{"compound": "cesium lithium cadmium telluride CsLiCdTe2", "space_group": "I-4m2, tetragonal", "method": "HSE06 hybrid DFT", "lattice constant a [Å]": 4.664, "lattice constant c [Å]": 15.89, "density [g/cm³]": 4.876, "mean distance to the nearest neighbour [Å]": 3.096, "mean distance from Cs to its 8 nearest neighbours [Å]": 4.028}
{"compound": "iron palladium antimonide FePdSb4", "space_group": "P21/c, monoclinic", "method": "r2SCAN meta-GGA", "lattice constant a [Å]": 6.320, "lattice constant b [Å]": 6.423, "lattice constant c [Å]": 6.474, "density [g/cm³]": 8.237, "mean distance to the nearest neighbour [Å]": 2.537, "β of the conventional cell [°]": 95.03}
{"compound": "intermetallic RhNi3", "space_group": "Pmmn, orthorhombic", "method": "r2SCAN meta-GGA", "lattice constant a [Å]": 4.106, "lattice constant b [Å]": 5.082, "lattice constant c [Å]": 4.407, "density [g/cm³]": 10.08, "mean distance to the nearest neighbour [Å]": 2.499, "shortest distance between two atoms [Å]": 2.487}
{"compound": "yttrium iron silicide YFeSi", "space_group": "P4/nmm, tetragonal", "experiment": "c = 6.8 Å (powder)", "method": "DFT (PBEsol)", "lattice constant a [Å]": 3.987, "lattice constant c [Å]": 6.463, "density [g/cm³]": 5.586, "mean distance to the nearest neighbour [Å]": 2.485, "shortest distance between two atoms [Å]": 2.301}
{"compound": "CoNiGe", "space_group": "Pmc21", "method": "DFT (PBEsol)", "lattice constant a [Å]": 3.770, "lattice constant b [Å]": 7.160, "lattice constant c [Å]": 4.998}
{"compound": "BaSb2B2O7", "space_group": "R32, rhombohedral", "system": "Ge_Sb defect, 1 of 8 replaced", "method": "r2SCAN meta-GGA", "lattice constant a [Å]": 5.087, "lattice constant c [Å]": 22.05, "mean distance from the doped site to its 3 nearest neighbours [Å]": 1.773, "change in volume per atom [%]": -0.479}
{"compound": "GdSeO3Cl", "space_group": "Pnma, orthorhombic", "method": "DFT (PBEsol)", "lattice constant a [Å]": 7.224, "lattice constant b [Å]": 7.018, "lattice constant c [Å]": 8.861}
{"compound": "magnesium tantalum titanium nitride Mg4Ta3TiN8", "space_group": "R-3m, rhombohedral", "method": "r2SCAN meta-GGA", "lattice constant a [Å]": 6.081, "lattice constant c [Å]": 15.36}